r²SCAN+rVV10 run on ScPtGe (Pnma) finished: density = 10.07 g/cm³, energy above competing phases = -87 meV/atom, cohesive energy = 5.95 eV/atom, states at Fermi level = 0.36 per eV per atom
r2SCAN meta-GGA run on Zr3GeN2 (P6_3/mmc) finished: spin polarisation of the current, negative for the minority spin = 0.00 %, lowest plasma frequency of any direction = 3.91 eV, highest plasma frequency of any direction = 4.22 eV, resistivity times mean free path = 16.8 10⁻¹⁶ Ω m², resistivity times mean free path, along the best axis = 15.6 10⁻¹⁶ Ω m², resistivity times mean free path, along the worst axis = 19.7 10⁻¹⁶ Ω m²
HSE06 hybrid DFT run on CuGa2AsTe2 (I-4m2) finished: calculated band gap = 0.93 eV
Boltzmann equation in r²SCAN run on YSc(BO3)2 (R-3) finished: share of the lattice thermal conductivity that is tunnelling between modes at 300 K by the Boltzmann equation in r2SCAN = 4.01 %, ratio of the best direction's lattice thermal conductivity to the worst's at 300 K by the Boltzmann equation in r2SCAN = 1.22, lattice thermal conductivity in its worst direction at 300 K by the Boltzmann equation in r2SCAN = 7.65 W/(m K), mean width of the phonons, as a share of their frequency, at 300 K by the Boltzmann equation in r2SCAN = 1.70 %, mean lattice thermal conductivity in r2SCAN at 300 K = 8.77 W/(m K)
HSE06+D3 run on 4H-tin diselenide finished: calculated band gap = 0.91 eV; vs observed: SnSe2 (CdI2 type, P-3m1): band gap = 0.97 eV (single crystal, 300 K, indirect, forbidden transitions, optical absorption edge)
r²SCAN+U run on double perovskite Ca2MnReO6 finished: volume = 11.9 Å³ per atom
r2SCAN meta-GGA run on SrPrIr4 (F-43m) finished: formation energy = -0.55 eV per atom
r2SCAN meta-GGA run on Y2CuTe (Cmcm) finished: magnetic moment = 0.00 μB per atom
r²SCAN+rVV10 run on K2Li2Te5 (Cmcm) finished: magnetic moment = 0.00 μB per atom
r2SCAN meta-GGA run on YGa2 (P6/mmm) finished: formation energy = -0.77 eV per atom; vs observed: formation enthalpy = -204 kJ/mol (give or take 0.024, by direct synthesis calorimetry)
r2SCAN meta-GGA run on Fe3Rh (P4/mmm), (111) surface finished: work function = 4.71 eV
Boltzmann equation in r²SCAN+U run on Nd3FeO6 (Cmc21) (remark: without scattering by spins) finished: ratio of the best direction's lattice thermal conductivity to the worst's at 600 K by the Boltzmann equation in r2SCAN+U = 1.44, lattice thermal conductivity in its worst direction at 600 K by the Boltzmann equation in r2SCAN+U = 2.00 W/(m K), mean lattice thermal conductivity in r2SCAN+U at 600 K = 2.37 W/(m K)